Fe$_{5}$Mn$_{3}$ (Im$\bar{3}$m) by GGA-PBE -> volume 11.3 Å³ per atom
In2GeSiO7 (Cm) by GGA-PBE -> formation energy -1.92 eV per atom
SV (R$\bar{3}$m) by GGA-PBE -> computed band gap 0.00 eV
B2 NiSi (Pm$\bar{3}$m) by GGA-PBEsol -> bulk modulus 192 GPa [observed: NiSi (Pnma): bulk modulus = 165 GPa (powder, 300 K, synchrotron X-ray diffraction in a diamond anvil cell)]
PbSi$_{7}$ (R3m) by GGA-PBEsol -> volume 22.0 Å³ per atom
Cd$_{2}$GdNdRh$_{2}$ (Pnma) by PBE+U -> volume 22.1 Å³ per atom
RbLaS2 (R-3m), +2.4% biaxial strain in the (10-10) plane by r2SCAN meta-GGA -> computed band gap 2.96 eV [observed: RbLaS2 (R-3m): band gap = 3.84 eV (doped, band edge in photoluminescence excitation)]
stannite Ag$_{2}$CoS$_{4}$Sn by MS2 -> largest spin moment on one atom 2.296 μB
rutile O$_{2}$Sn, pressure: 4.5 GPa by mBJ -> mean electron effective mass 0.26 electron masses [observed: O2Sn (P42/mnm) at ambient pressure: electron mass = 0.3 m_e (density-of-states)]
BaHf$_{2}$O$_{6}$Pb (P4/mmm), pressure: 5 GPa by revPBE -> mean electron effective mass 0.84 electron masses
As$_{2}$MgO$_{6}$ (P4$_{2}$/mnm) by GGA-PBE (remark: doubtful: it includes the strain energy of another functional's geometry) -> formation energy -1.42 eV per atom
ordered Ta$_{0.5}$Nb$_{0.5}$N (P$\bar{6}$m2), -3.6% (0001) biaxial strain, out-of-plane dimension fixed by DFT-LDA -> density of states within about 0.2 eV of the Fermi level 0.075 states/eV per atom
TaGe2 (I4/mmm) by rev-vdW-DF2 (remark: without LO-TO splitting) -> highest zone-center phonon frequency 216 cm⁻¹
Ag$_{2}$Au$_{3}$ (P4/mmm) by GGA-PBE -> volume 18.2 Å³ per atom
MoN$_{3}$W$_{2}$ (P3m1) by PW91 -> density of states within about 0.4 eV of the Fermi level 0.686 states/eV per atom
HgMg$_{2}$SeTe$_{2}$ (P3m1) by SevenNet-l3i5 (machine-learned potential) -> elastic constant C44 12.08 GPa